First-principles data

orthorhombic GeSe, C on the Se site (C_Se), sublattice concentration 1/16 by HSE -> calculated widest gap near the Fermi level 1.238 eV, calculated gap between filled and empty levels 1.238 eV [observed: undoped GeSe (Pnma): band gap = 1.13 eV (single crystal, room-temperature absorption)]
WPtAu [P4/nmm], (101) surface, 8.1 Å film by r²SCAN -> work function 5.08 eV
TaWReS6 [Cm], sheet, 2 layers by HSE12s+SOC (remark: doubtful) -> electron affinity 4.48 eV
PdAu4Ag4 [I4/mmm], (001) surface, 6.0 Å film by r²SCAN -> mean distance to the nearest neighbour 2.835 Å, distance between the film's outermost nuclei 4.114 Å, shortest distance between two atoms 2.772 Å
IrCo₄Ni [C2, #5] by GGA-PBEsol -> lattice constant a 4.329 Å, lattice constant b 7.494 Å, lattice constant c 4.341 Å, density 12.15 g/cm³, mean distance to the nearest neighbour 2.477 Å, mean distance from Ni to its 12 nearest neighbours 2.502 Å
GaAl₂N₃(100) [C2/m, #12], 18.5 Å slab by r²SCAN -> ionization potential 4.79 eV
ZrAgAl(112̄0) [P6̄m2, #187], 11.2 Å slab by HSE -> density of states within about 0.2 eV of the Fermi level 0.649 states/eV per atom
SrCaAl₄Po₈ [P422, #89] by r²SCAN -> mean electron effective mass 0.25 electron masses
Sr₂SnO₄ [Fddd, #70] by r²SCAN -> bulk modulus 78 GPa [observed: Sr2SnO4 (I4/mmm): bulk modulus = 122 GPa (powder, synchrotron XRD in a diamond anvil cell)]
WSnS₄ [P1, #1] by optB88-vdW -> volume 21.6 Å³ per atom
Li₄Fe₃CoO₈ [C2/m, #12], neutral vacant O site (Va_O) (site 2 of 3), 32-site supercell, all Δμ = 0 relative to the elemental phases by HSE (remark: doubtful: it includes the strain energy of another functional's geometry) -> formation energy 3.83 eV
CdHgGeSe₄ [I4̄, #82] by HSE -> lattice constant a 8.134 Å, lattice constant b 11.58 Å, lattice constant c 5.752 Å, density 6.081 g/cm³, mean distance to the nearest neighbour 2.463 Å, mean distance from Ge to its 4 nearest neighbours 2.376 Å
tetragonal Mo5Si3 [I4/mcm], V substituting for Mo (6-fold site), 10% V by r²SCAN -> density of states within about 0.4 eV of the Fermi level 0.576 states/eV per atom
Cd₅ZnS₄Se₂ [Pmm2, #25], neutral vacant Cd site (Va_Cd) (next to 3 S and 1 Se), 24 atoms/cell by r²SCAN -> mean outward shift of the defect site's first shell of neighbours -0.081 Å, largest shift of a host atom 0.133 Å
Hf₂Zn [I4/mmm, #139], Ti on the Hf site (Ti_Hf), sublattice concentration 1/18 by r²SCAN+SOC -> density of states within about 0.4 eV of the Fermi level 0.650 states/eV per atom
GaAl3PAs3 [Pmm2], Hg substituting for Ga, 1 in 4 by SCAN+rVV10 (remark: doubtful: it includes the strain energy of another functional's geometry) -> substitution energy 1.78 eV